Calculated properties

crystal & space group & case & measured & method & volume [Å³/atom] \\
\hline
hexagonal-diamond Ge & P63/mmc & +1.2% biaxial strain in the (0001) plane & unstrained Ge (Fd-3m): volume 22.64 Å³/atom (298 K, diffraction) & Tersoff (force field) & 23.1 \\